DFT results

MnTaP in P4/nmm was studied in AM05, where its DOS near E_F (about ±0.2 eV) equals 0.574 states/eV per atom, its spin polarisation of the electronic states near the Fermi level equals -1.91 % and its maximum local spin moment equals 1.610 μB. GeSiC2 in P3m1 (+2.4% biaxial strain in the (11-20) plane) was studied in GFN1-xTB (tight binding) (remark: without LO-TO splitting), where its highest optical phonon frequency at Γ equals 657 cm⁻¹. Within SevenNet-l3i5 (machine-learned potential), AuCuSnBi in P3m1 (+2% biaxial strain in the (11-20) plane) is found to have a lowest optical-branch frequency at the BZ center (negative for an imaginary mode) of 47.85 cm⁻¹. Within LDA, W2Mo2S3Se5 in P3m1 (-3% biaxial strain in the (0001) plane, other dimensions held) is found to have an electron effective mass of 0.44 mₑ. Within PBE, TaPb2FeS6 in Fm-3m is found to have a density of 6.413 g/cm³, a mean nearest-neighbor separation of 2.572 angstrom, a lattice parameter a of 9.560 angstrom and a ⟨d⟩ from the S site to its 2 NNs of 2.390 angstrom. Within r2SCAN, Hg2MgSeTe2 in P3m1 (+2.25% shear deformation between [0001] and [11-20]) is found to have an E_strained − E_unstrained of 0.619 meV per atom and a tangential stress of 0.268 GPa. Cd2Cs2Cl3Br3 in P-6m2 was studied in PET-OMAD-S (machine-learned potential), where its elastic stiffness constant C11 equals 25.66 GPa, its elastic stiffness constant C12 equals 8.90 GPa, its elastic stiffness constant C13 equals 5.92 GPa, its elastic stiffness constant C33 equals 32.80 GPa and its elastic stiffness constant C44 equals -1.12 GPa. Within PBEsol, CsCl-type NiBe (biaxially strained by -0.8% in the (001) plane) is found to have a lowest optical-branch frequency at the BZ center (negative for an imaginary mode) of 501.7 cm⁻¹. Within PBEsol+SOC, hcp La in P63/mmc (remark: doubtful) is found to have a DOS near E_F (about ±0.2 eV) of 1.821 states/eV per atom. Within PBEsol, NiPtFe in P3m1 (biaxially strained by +0.8% in the (11-20) plane) is found to have a lattice parameter a of 2.652 angstrom, a length of lattice vector c of 6.304 angstrom, a density of 13.48 g/cm³, a mean nearest-neighbor separation of 2.514 angstrom, a shortest Ni–X distance (X in the first shell) of 2.459 angstrom and a maximum first-shell bond length around nickel of 2.684 angstrom. Zr4C3N in Pm-3m was studied in PBEsol, where its bulk elastic modulus equals 246 GPa. Within r2SCAN, PdIrTi2Si4 in Pm (biaxially strained by -1.5% in the (001) plane) is found to have a DOS near E_F (about ±0.2 eV) of 0.514 states/eV per atom, an E_strained − E_unstrained of 2.525 meV per atom and a mean in-plane normal stress in the tension-positive convention of -1.653 GPa. Within PBE+D3(BJ), BiSbSe3 in R3m (biaxially strained by +1% in the (0001) plane) is found to have a lattice parameter a of 4.126 angstrom, a length of lattice vector c of 27.93 angstrom, a density of 6.866 g/cm³, a mean nearest-neighbor separation of 2.874 angstrom, a shortest Bi–X distance (X in the first shell) of 2.865 angstrom and a maximum first-shell bond length around bismuth of 3.064 angstrom. Within LDA, a sheet of ZrSnTe4 is found to have a workfunction of 5.4 eV. Within PBEsol, a nanosheet of FeSe (biaxial in-plane strain ε = +1.6%) (remark: doubtful) is found to have a lowest optical-branch frequency at the BZ center (negative for an imaginary mode) of 150.7 cm⁻¹. Within r2SCAN, BaN2 in C2/c (-2.4% uniaxial strain parallel to [100]) is found to have a DOS near E_F (about ±0.2 eV) of 0.484 states/eV per atom, an E_strained − E_unstrained of 1.728 meV per atom and a uniaxial tensile stress (negative in compression) of -1.224 GPa. Within r2SCAN+rVV10, 2H-WS2 in P63/mmc is found to have a calculated minimum vertical band gap of 1.890 eV. In the lab, WS2 (P63/mmc) shows a smallest direct gap of 1.97 eV (roughly, as the A exciton's energy, at an unstated temperature, by spectroscopic ellipsometry, on exfoliated multilayer flakes). Within PBEsol, ZrNb2MoN4 in P2/m (+0.8% uniaxial strain along [010]) is found to have a DOS near E_F (about ±0.2 eV) of 0.290 states/eV per atom, an E_strained − E_unstrained of 0.779 meV per atom and a uniaxial tensile stress (negative in compression) of 2.965 GPa. NiNbO2F2 in C2/c was studied in PBE+U, where its lattice parameter a equals 11.29 angstrom, its b equals 5.352 angstrom, its length of lattice vector c equals 5.815 angstrom and its conventional unit-cell parameter β equals 114.5 deg. Within SCAN, Si2GeSn in Pmma (ε = +1.6% along [100], all other strain components zero) is found to have a calculated VBM–CBM gap of 0.0 eV. AuRbTe2 in P63/mmc was studied in PBEsol (remark: without LO-TO splitting), where its highest optical phonon frequency at Γ equals 129 cm⁻¹. VNa2CS in P-6m2 was studied in RPBE, where its DOS near E_F (about ±0.2 eV) equals 0.602 states/eV per atom, its spin polarisation of the electronic states near the Fermi level equals 34.44 % and its maximum local spin moment equals 1.325 μB. Within PBE+D3(BJ), PbSnO3 in Cmcm is found to have a calculated VBM–CBM gap of 1.9 eV. In experiments on PbSnO3 (Fd-3m), the band gap is 2.8 eV (powder, UV-vis diffuse reflectance). Within PBEsol, SnSi5 in P3m1 (constrained to the GeSi5 lattice) is found to have an elastic stiffness constant C33 of 199.1 GPa and an elastic stiffness constant C44 of 42.61 GPa.